Q: What does r2SCAN give for the Be₂Zr (0001) surface (P6/mmm, no. 191)?
A: The surface energy γ is 2.25 J m-2.

Q: What does r2SCAN give for the (101) surface of BePbP2 (I-42d)?
A: The surface energy γ is 0.75 J m-2.

Q: What does r2SCAN give for S₂TeY₄ (Cmcm, no. 63)?
A: The D_calc is 5.25 g/cm^3, the energy relative to the most stable decomposition products is 54 meV atom⁻¹, the cohesive energy of the solid is 5.23 eV atom⁻¹ and the total DOS at the Fermi energy is 0.51 per eV per atom.

Task: estimate the r2SCAN result for the (012) surface of ThFeAl4 (Pmma).
Answer: surface energy γ 1.49 J m-2

Q: What does r2SCAN give for AgGd₂Os (P4/mmm, no. 123)?
A: The ΔHf is -0.24 eV atom⁻¹.

Task: estimate the r2SCAN+U result for O₃₉Sr₁₆V₁₂ (P1, no. 1) (remark: the magnetic order is undecided).
Answer: total magnetic moment per atom 0.03 μB/atom

Task: estimate the r2SCAN result for AlCaLaO₄ (Cmcm, no. 63).
Answer: D_calc 5.30 g/cm^3, energy relative to the most stable decomposition products 35 meV atom⁻¹ and cohesive energy of the solid 6.46 eV atom⁻¹

Q: What does HSE06 give for MgTe₃Zn₂ (Cc, no. 9)?
A: The calculated smallest direct gap is 2.53 eV and the calculated band gap with SOC is 2.23 eV.

Task: estimate the r2SCAN result for Co₃Ru (Fm3̄m, no. 225).
Answer: largest atomic magnetic moment 2.18 Bohr magnetons, saturation magnetic polarisation Js 1.84 T, abs((N_↑ − N_↓)/(N_↑ + N_↓)) at EF 74 % and E(lowest non-FM order) − E(FM) 200 meV per magnetic atom

Q: What does r2SCAN give for fluorine in an interstitial position (Fᵢ) in CoFe₆Si (P4/mmm, no. 123)?
A: The volume occupied by a single inserted F atom is 17.2 Å3 and the F-induced change in net cell magnetic moment (one atom added) is 2 Bohr magnetons.

Q: What does r2SCAN+rVV10 give for Se₄SiZn₂ (I4̄2m, no. 121)?
A: The bulk modulus K is 46 GPa.

Task: estimate the PBEsol result for CdNi₂Sr (Pmma, no. 51).
Answer: volume 19.0 Å³/atom

When Li2CO3 (C2/c) is measured, the bulk modulus is 31.5 GPa (powder, high-pressure neutron diffraction).
Task: estimate the r2SCAN result for zabuyelite (Li2CO3) (C2/c).
Answer: bulk modulus K 60 GPa

Task: estimate the the study of a defect (r2SCAN, against HSE06's band edges) result for manganese in an interstitial position (Mnᵢ) in indium disilicate (C2/m, no. 12).
Answer: defect formation energy at mid-gap under the most favorable growth conditions 0.15 eV and interstitial formation energy at mid-gap (elemental reference) -0.61 eV

Task: estimate the r2SCAN+rVV10 result for zinc metaarsenite (P2₁/c, no. 14).
Answer: shear modulus 22 GPa and Young's modulus E 56 GPa

Q: What does r2SCAN give for AsK₃Se₃ (P2₁3, no. 198)?
A: The D_calc is 3.07 g/cm^3, the energy relative to the most stable decomposition products is -46 meV atom⁻¹ and the cohesive energy of the solid is 2.94 eV atom⁻¹.

Q: What does r2SCAN give for the (210) surface of cubic BaSnO3 (Pm-3m)?
A: The surface energy γ is 1.41 J m-2.

Q: What does r2SCAN give for CoSi₄ (I4/mmm, no. 139)?
A: The bulk modulus K is 155 GPa.

Q: What does r2SCAN+rVV10 give for O₄WZr (I4₁/amd, no. 141)?
A: The bulk modulus K is 288 GPa.

Q: What does r2SCAN give for Be₃Cd₄MoP₁₆Sn₈ (I4̄, no. 82)?
A: The shear modulus is 37 GPa and the Young's modulus E is 95 GPa.

Q: What does r2SCAN+rVV10 give for P₄SY₅ (I4/m, no. 87) (remark: 100% if the elements aren't told apart)?
A: The relative area of the most exposed facet family in the Wulff construction is 67 %.

Task: estimate the r2SCAN+U result for F₈Mn₃Tl₂ (C2/m, no. 12) (remark: the magnetic order is undecided).
Answer: total magnetic moment per atom 1.15 μB/atom

Task: estimate the evGW0 from r2SCAN result for YInSe2 (R-3m).
Answer: lowest direct quasiparticle bandgap at the evGW₀ level 2.65 eV

Task: estimate the r2SCAN result for a single antimony impurity atom in C40 tantalum disilicide.
Answer: ΔH_sol(Sb) 1.71 eV, enthalpy of solution of Sb at saturation 1.71 eV and change in supercell volume due to one Sb atom 9.2 Å3